Computed values

When Zn3TeS2 (Cmc21) is calculated with r²SCAN+rVV10, the E$_f$ is -0.79 eV/atom.

When the La$_2$Pt$_6$Al(0001) surface (P$\bar{3}$m1) is calculated with RPBE, the DFT-RPBE adsorption energy E$_{ads}$ of O is 1.43 eV.

We ran DFT (r2SCAN) on Mo$_2$AlC MAX phase and found that its magnetic moment is 0.00 μB per atom.

When NaInGeSe$_4$ (I$\bar{4}$) is calculated with r²SCAN+rVV10, the elastic shear modulus is 10 GPa and the E is 26 GPa.

We ran hybrid DFT (HSE06) on Ba$_2$Cu$_2$O$_3$ (C2/m) and found that its calculated lowest direct bandgap is 3.63 eV and its calculated electronic band gap E$_g$ with SOC included is 3.51 eV.

We ran DFT (r2SCAN) on the TbRhGe(101) surface (Pnma) and found that its surface energy σ is 1.17 J/m2.

When alpha-Ga2O3 (R-3c) is calculated with a fit to the RPA's screening (on r²SCAN's bands), the range-separation parameter μ is 1.51 Å⁻¹.

When stannite Cu$_2$CdSiTe$_4$ is calculated with the study of doping limits (r²SCAN+rVV10, against HSE06's band edges), the CBM energy minus n-type Fermi-level pinning energy is 0.77 eV, the p-type pinning level E$_{pin}$ − E$_{VBM}$ is -0.09 eV and the lower of the n-type and p-type doping limits is -0.09 eV.

We ran DFT (r2SCAN) on Ca3MoO6 (R-3) and found that its E$_f$(V_O) at the surface is 4.16 eV.

We ran BEEF-vdW on Nb$_4$O$_5$ (P4$_2$/nmc) and found that its volume is 12.1 Å3/atom. When it is measured, the volume is 11.83 Å³/atom (diffraction).

When the Heusler Ni$_2$HfAl(110) surface is calculated with DFT (r2SCAN) (remark: on (110), C next to Hf, H to Hf and Ni), the energy barrier for CH$_4$ dissociation from the molecularly adsorbed state (r²SCAN) is 0.78 eV, the ΔE‡_diss from CH$_4$(g) (r²SCAN) is 0.511 eV, the adsorption energy ΔE$_{ads}$ of CH$_4$ dissociated into neighboring fragments, calculated with r2SCAN is -0.37 eV and the E$_{TS}$ for CH$_4$ dissociation in r2SCAN is 0.51 eV.

We ran DFT (r2SCAN) on the (010) surface of AuIr7N16 (P1) and found that its surface energy σ is 0.78 J/m2.

When a neutral Mg vacancy ($\mathrm{V_{Mg}}$) in Mg$_3$CdSe$_4$ (P$\bar{4}$3m) is calculated with r²SCAN+rVV10, the change in total cell magnetization due to one vacancy is 0.00 Bohr magnetons.

We ran DFT (r2SCAN) on the LiMgAg$_3$(10$\bar{3}$) surface (P2$_1$/m) and found that its vacuum work function is 3.93 eV.

When the Mn$_3$Co$_{20}$B$_6$(110) surface (Fm$\bar{3}$m) is calculated with DFT (r2SCAN), the surface energy σ is 2.50 J/m2.

We ran the study of doping limits (r²SCAN+rVV10, against HSE06's band edges) on α-GeTe and found that its CBM energy minus n-type Fermi-level pinning energy is 0.66 eV and its p-type pinning level E$_{pin}$ − E$_{VBM}$ is -0.44 eV.

When Hg$_2$TeCl$_3$ (P2$_1$/c) is calculated with r²SCAN+D4, the magnetic moment is 0.00 μB per atom.

When Ca$_3$TeO$_6$ (P2$_1$/c) is calculated with HSEsol, the calculated lowest direct bandgap is 5.98 eV, the calculated electronic band gap E$_g$ with SOC included is 5.68 eV, the calculated density is 4.52 g/cm^3 and the energy relative to competing phases is 7 meV per atom.

When ScSe2 (C2/m) is calculated with QSGW with the vertex, the vertex-corrected QSGW band gap is 1.41 eV and the smallest direct gap in vertex-corrected quasiparticle self-consistent GW is 2.13 eV.

When dhcp La (P6$_3$/mmc) is calculated with r²SCAN+rVV10, the E$_f$ is 0.00 eV/atom.

When an interstitial Ni atom ($\mathrm{Ni_{i}}$) in MgHgZn$_2$S$_4$ (I$\bar{4}$2m) is calculated with r²SCAN, against HSE06's band edges, the donor ionisation energy (E$_C$ − E$_D$) is 1.06 eV and the deepest defect level measured from the nearest band edge is 1.06 eV.

When Ga$_{11}$WSe$_{30}$ (P1) is calculated with r²SCAN+rVV10 (remark: the magnetic order is undecided), the largest site-resolved magnetic moment is 0.49 Bohr magnetons, the magnetic polarization J is 0.01 T and the energy of the lowest non-ferromagnetic order relative to the ferromagnetic state is 0.0 meV per magnetic atom.

When the (221) surface of B2 CoGa (Pm-3m) is calculated with DFT (r2SCAN), the vacuum work function is 4.60 eV.

We ran RPA on RPBE's orbitals, for r²SCAN's lowest face on Ti3AlC (Pm-3m) and found that its surface energy γ (RPA) is 2.17 J/m2.